Calculated properties

| Formula | Symmetry | measured | Theory | Volume per atom [Å³/atom] |
|---|---|---|---|---|
| Fe6CoAl | Cmmm | - | r2SCAN | 11.9 |
| MoNi6Rh | Fmmm, orthorhombic | - | r2SCAN | 11.5 |
| Ca2In6Sn | P-3m1, trigonal | - | r2SCAN | 27.4 |
| AgCuAlF6 | P-31c, trigonal | - | r2SCAN | 13.1 |
| FeV4S8 | P63/mmc, hexagonal | - | r2SCAN | 16.6 |
| Sc2CoCu | Fm-3m, cubic | - | r2SCAN | 16.3 |
| Sr18La2MgRu9O40 | C2/m, monoclinic | - | r2SCAN | 13.7 |
| Yb(CH3ON)2(HCO2)3 | C2, monoclinic | volume 9.70 Å³/atom (293 K, diffraction) | r2SCAN | 9.7 |
| Nb4Fe2C | Fd-3m, cubic | - | r2SCAN | 14.5 |
| Ge3(PO4)F3 | R3, rhombohedral | - | r2SCAN | 16.1 |
| C14H14AgClN4O4 | P-1, triclinic | - | r²SCAN+rVV10 | 9.7 |
| CsRbZrTe3 | C2/c, monoclinic | - | r²SCAN+rVV10 | 42.2 |
| RbNiPu2S4 | Cmcm, orthorhombic | - | r2SCAN | 24.1 |
| cesium hydrosulfide | I4/m, tetragonal | - | r²SCAN+rVV10 | 25.2 |
| BaGa4 | I4/mmm, tetragonal | volume 22.48 Å³/atom (diffraction) | r2SCAN | 22.4 |
| Na2MnCrTe4 | P2/m, monoclinic | - | r²SCAN+rVV10 | 26.3 |
| LaMg2Cu2Ge2 | R-3m, rhombohedral | - | r2SCAN | 18.9 |
| C13H9N7O8S2Zn | C2/c | - | r²SCAN+rVV10 | 10.8 |
| YMg2In | F-43m | - | r2SCAN | 24.0 |
| Sc3Rh | Immm, orthorhombic | - | r2SCAN | 20.4 |
| Ba5Bi4 | Cmce, orthorhombic | - | r²SCAN+rVV10 | 42.6 |
| CmNiPb | Pnma | - | r2SCAN | 21.9 |
| MgRh6Ge3P | P-6m2, hexagonal | - | r2SCAN | 14.7 |
| Sc2CuZn | Cmcm, orthorhombic | - | r2SCAN | 17.7 |